DFT results

compound & space group & case & theory & remark & result & measured \\
\hline
FrAg3S2 & P-3m1 & - & r²SCAN & - & static k value 6 & - \\
CuSiO3 & Pmma & (001) plane strained biaxially by +1%, remaining dimensions unchanged & HSE06+D3(BJ) & not the ground state & calculated energy band gap 3.9 eV & unstrained CuSiO3 (dehydrated dioptase, R-3): band gap = 3.52 eV (powder, 300 K, UV-VIS reflectance) \\
Cd2SnS2Te & P3m1 & - & GGA-PBEsol & without LO-TO splitting & highest Γ-point phonon frequency 225 cm⁻¹ & - \\
Nb4Rh & R-3m & - & GGA-PBEsol & without LO-TO splitting & highest Γ-point phonon frequency 233 cm⁻¹ & - \\
GdGaO3 & R3c & - & PBEsol+U & - & max. atomic spin moment m_s 6.854 μB & - \\
CaSnSe2 & R-3m & - & GGA-PBEsol & - & E_form -1.2 eV per atom & - \\
NbCo2Pt & Fm-3m & - & r2SCAN+SOC & - & net magnetic moment μ 0.9 μ_B/atom & - \\
MgSnTe2 & R-3m & 1 GPa & HSE12s & - & calculated energy band gap 0.0 eV & - \\
Na2ThAs2 & P-3m1 & - & r2SCAN+SOC & - & volume per atom 26 Å³ per atom & - \\
AlP & P-6m2 & - & r2SCAN-L & - & electronic density of states near the Fermi level (within about 0.2 eV) 0.304 states/eV per atom; ⟨v_F⟩ 11.13 10⁵ m/s; energy difference ΔE with respect to the zincblende phase 619.5 meV atom⁻¹ & - \\
low-cristobalite AlPO4 & C2221 & - & r²SCAN & - & volume per atom 15 Å³ per atom & AlPO4 (P3121): volume = 12.86 Å³/atom (diffraction) \\
ordered InP0.2As0.6Sb0.2 & Imm2 & - & AK13 & - & hole eff. mass (directional harmonic avg.) 0.127 m₀ & - \\
FrAgF5 & C2/m & - & HISS & - & calculated energy band gap 0.0 eV & - \\
BaSr2CdTe4 & P2/m & - & r²SCAN & - & mean Cd-site bond distance (CN = 6) 3.238 Å & - \\
MoRuNiAl & F-43m & - & GGA-PBEsol & - & calculated energy band gap 0.0 eV & - \\
CdO & P63/mmc & - & LDA & - & electronic density of states near the Fermi level (within about 0.4 eV) 0.255 states/eV per atom & - \\
ordered Hf0.5Zr0.5SnAs & P4mm & - & optB88-vdW & - & electronic density of states near the Fermi level (within about 0.2 eV) 0.481 states/eV per atom & - \\
Sr2PdAuN & P4/mmm & - & r²SCAN & - & electronic density of states near the Fermi level (within about 0.2 eV) 0.235 states/eV per atom; free-carrier plasma energy in the ab plane 1.271 eV; directionally averaged resistivity–mean free path product 64.00 10⁻¹⁶ Ω m²; basal-plane ρλ 95.96 10⁻¹⁶ Ω m² & - \\
MoPAs & Cmc21 & - & GGA-PBEsol & - & volume per atom 15 Å³ per atom & - \\
ordered SrBr0.25Cl1.75 & Pm & - & LDA & - & volume per atom 28 Å³ per atom & - \\
ZnInAlS4 & I-4 & - & HSE & - & calculated energy band gap 3.4 eV & - \\
rock-salt ZnO & Fm-3m & -0.75% uniaxial strain along [001] & GGA-PBEsol & - & calculated smallest direct gap 2.215 eV & unstrained ZnO (P63mc): band gap = 3.4 eV (0 K) \\
CrAs2 & P63/mmc & - & GGA-PBEsol & without LO-TO splitting & highest Γ-point phonon frequency 405 cm⁻¹ & - \\
SrZn2Ge2 & C2/m & - & WC & - & electronic density of states near the Fermi level (within about 0.2 eV) 0.169 states/eV per atom & - \\